Experimentally, Gd2O3 (C2/m) has an optical gap of 5.1 eV (roughly, at an unstated temperature, by electron energy-loss spectroscopy, on a thinned polycrystal). When the Sc_Gd defect (site 1 of 3) in B-type Gd2O3 (substituted fraction x = 1/12) is calculated with DD-PBE0, the calculated widest gap in the density of states around E_F is 5.447 eV, the calculated energy gap between occupied and unoccupied states is 5.447 eV, the total spin moment m_s of the cell is 77 μB and the highest spin magnetic moment among all atomic sites is 6.923 μB. When the V_Hf^0 defect in HfSe5 (Cmcm, no. 63) (36 atoms/cell) is calculated with B3LYP (remark: doubtful: the moment doesn't fit the electron count, so bands are partly filled on this k-mesh), the calculated widest gap in the density of states around E_F is 0.428 eV, the calculated energy gap between occupied and unoccupied states is 0.000 eV, the total spin moment m_s of the cell is 1 μB and the highest spin magnetic moment among all atomic sites is 0.194 μB.